Simulation summary

Q: What does r²SCAN give for monoclinic CoHf$_2$P [P2$_1$/m]?
A: The resistivity–mean free path product along the worst axis is 23.7 ×10⁻¹⁶ Ω m².

Q: What does r²SCAN+rVV10 give for Sn2SeS [Pmn21]?
A: The EFG tensor eigenvalue V$_{zz}$ for Se is -6.38 ×10²¹ V/m², the EFG asymmetry (Se) is 0.25, the EFG tensor eigenvalue V$_{zz}$ for S is -4.63 ×10²¹ V/m², the EFG asymmetry (S) is 0.14, the magnitude of C$_Q$(S) is 7.77 MHz and the highest pure quadrupole resonance frequency of sulfur is 3.90 MHz.

Q: What does r²SCAN give for Y2OS [P4/nmm] (remark: metallic, and in good metals electrons carry most of the heat)?
A: The Pugh's ductility index (B/G) is 1.97, the longitudinal wave speed c$_L$ is 5.63 km s⁻¹, the v$_t$ is 3.10 km s⁻¹, the average sound velocity is 3.45 km s⁻¹, the Θ$_D$ is 375 K and the minimum phonon thermal conductivity is 0.88 W/m·K.

Task: estimate the r²SCAN+rVV10 result for AuSb2F12 [P-1].
Answer: 24 component of the elastic stiffness tensor in Voigt notation 2.6 GPa, 25 component of the elastic stiffness tensor in Voigt notation -1.7 GPa, 26 component of the elastic stiffness tensor in Voigt notation -3.7 GPa, 34 component of the elastic stiffness tensor in Voigt notation 3.8 GPa, 35 component of the elastic stiffness tensor in Voigt notation -1.7 GPa and 36 component of the elastic stiffness tensor in Voigt notation -4.4 GPa

Task: estimate the r²SCAN result for orthorhombic PtPd$_4$Fe$_3$ [Pmma].
Answer: minimum iron–palladium bond distance d$_{min}$ 2.67 Å, minimum iron–platinum bond distance d$_{min}$ 2.67 Å, minimum Pd–Pd interatomic distance 2.67 Å and minimum Fe–Fe interatomic distance 2.69 Å

Task: estimate the r²SCAN result for orthorhombic In$_5$Au$_3$Yb$_2$ [Cmc2$_1$].
Answer: cell volume per atom 22.9 Å³ per atom
In experiments on it, the volume is 22.70 Å³/atom (293 K, diffraction).

Q: What does r²SCAN give for PuRuSi [Pnma]?
A: The abs(m$_{spin}$) on Pu (SOC) is 4.31 Bohr magnetons and the abs(m$_{spin}$) on Ru (SOC) is 0.17 Bohr magnetons.

Q: What does r²SCAN give for La6Cu5Au [Immm]?
A: The spectral position of the reflectivity minimum is 720 nm and the reflectivity at the bottom of the spectral dip is 51 %.